Simulation summary

crystal  space group  case  method  remark  result  lab value
tin(II) tungstate  I41/a  -  r²SCAN with independent particles and HSE06's gap, at long wavelengths  -  long-wave birefringence by independent particles 0.118; long-wave refractive index by independent particles 2.33  -
RuSb2Te  P21/c  -  r²SCAN+rVV10  -  volume 25.1 Å³/atom  -
La2SnS4  Cc  -  r²SCAN+rVV10  -  lowest optical vibration at Γ 37 cm⁻¹; highest vibration at Γ, with the longitudinal shift 303 cm⁻¹  -
KPH2  Imm2  -  HSE06  -  computed band gap 3.04 eV  -
CaIr2P2  P3221  -  r²SCAN+rVV10, averaged at 300 K  -  mean hole mass 0.90 mₑ  -
LaAsTe  Pnma  -  r²SCAN+rVV10, at 0 K, by one route  -  spontaneous polarisation 0.0 μC/cm²  -
LiCeBr4F  I-4  -  r²SCAN+rVV10  -  formation energy -2.10 eV/atom  -
InSbF6  R-3  -  r2SCAN  -  formation energy -2.55 eV/atom  -
CsHgIBr2  Pmm2  -  r²SCAN+rVV10  -  change of the mean refractive index with pressure 64.37 10⁻³ per GPa; largest stress-optic coefficient 88.2 per TPa; largest acousto-optic figure of merit for longitudinal sound 192.21 10⁻¹⁵ s³/kg; largest Brillouin figure n⁷p²/ρv 1691.8 10⁻⁹ m² s/kg  -
Ag2SiP2  I-42d  -  r²SCAN+rVV10  -  density 5.60 g/cm³; energy above competing phases -5 meV/atom; cohesive energy 3.76 eV/atom  -
thallium(I) tellurite  P21/c  -  r²SCAN+rVV10  -  change of the mean refractive index with pressure 76.33 10⁻³ per GPa; largest stress-optic coefficient 73.2 per TPa; largest acousto-optic figure of merit for longitudinal sound 364.11 10⁻¹⁵ s³/kg; largest Brillouin figure n⁷p²/ρv 1784.3 10⁻⁹ m² s/kg  -
HfGa2  Imma  -  phonons alone in r²SCAN, at 300 K  -  mean free path of electrons at 300 K in r2SCAN 15.8 nm  -
LiCaAs  Pnma  -  r²SCAN, without spin-orbit coupling, averaged at 300 K  -  mean hole mass 0.44 mₑ  -
CaBi2O2F  P-3m1  -  r²SCAN+rVV10  -  volume 19.6 Å³/atom  -
Na5(CN2)2(N3)  Cm  -  HSE06  -  computed band gap 4.42 eV  -
MgPtAl2  Cmcm  -  isotropic Eliashberg theory in PBEsol  -  superconducting temperature by isotropic Eliashberg theory 0.0 K  -
silver(I) metaphosphate  P212121  gap: HSE06, wavelength: 1550, thickness: 500  r²SCAN+rVV10 with independent particles and HSE06's gap, at long wavelengths  -  long-wave refractive index by independent particles 1.76; long-wave birefringence by independent particles 0.018  -
PbCuScS3  Cmcm  -  r2SCAN  -  electronic permittivity by r2SCAN 10.13  -
MgBeF4  C2/m  -  r2SCAN  -  density 2.00 g/cm³; cohesive energy 5.09 eV/atom  -
disodium hexachloropalladate  R-3  -  DD-RSH-CAM with spin-orbit coupling  -  computed band gap 3.59 eV  -
KLiHfTe3  Cmcm  -  r2SCAN  without LO-TO splitting  highest zone-center phonon 388 cm-1  -
rubidium chloroplatinate  Fm-3m  -  r²SCAN+rVV10  -  volume 26.3 Å³/atom  volume = 26.82 Å³/atom (diffraction)
Si2BAs  I-42d  -  r2SCAN  -  volume 16.2 Å³/atom  -
PbGe4S5  Amm2  -  vdW-DF3-opt2  -  volume 22.1 Å³/atom  -
α-cristobalite SiO2  P41212  -  r²SCAN+rVV10  without LO-TO splitting  highest zone-center phonon 1181 cm-1  highest zone-centre phonon = 1196 cm⁻¹ (powder, infrared spectroscopy)
Lu(OH)2Cl  P21/m  -  r²SCAN+rVV10  -  volume 11.2 Å³/atom  volume = 11.46 Å³/atom (140 K, diffraction)
HfSeS2  Pm  -  r²SCAN+rVV10  -  magnetic moment 0.00 μB/atom  -
SrIn3  I4/mcm  compare: mixture  PBEsol against the same mixture  -  energy in PBEsol above the mixture of its competing phases 38 meV per atom  -
ZrRu2Zn  Fm-3m  -  r²SCAN+rVV10, from the optical spectrum  -  plasma energy of the free electrons 4.72 eV  -
Sb4Te2Se  R-3m  -  LDA  -  formation energy -0.12 eV/atom  -
GeO2  I-42d  -  r2SCAN  -  volume 16.0 Å³/atom  GeO2 (P42/mnm): volume = 9.20 Å³/atom (diffraction)
KInC2O6  C2/c  -  HSE06  -  computed least direct gap 1.09 eV; density 2.68 g/cm³  -